Calculated properties

Q: What does rigid-ion Morse (force field) give for ordered Zr0.5Ti0.5SiO4 in P3?
A: The V/N is 20.0 Å3/atom.

Q: What does DFT (LDA) give for ordered MgS0.8Se0.2 in I-4m2?
A: The V/N is 23.1 Å3/atom.

As measured, GaAs (F-43m) has a volume of 22.59 Å³/atom (diffraction).
Task: estimate the DFT-PBE result for wurtzite GaAs in P6_3mc.
Answer: V/N 24.0 Å3/atom

Task: estimate the rigid-ion Morse (force field) result for Sr2TiSnO6 in I4/m (+2% strain applied along the [001] axis).
Answer: V/N 12.8 Å3/atom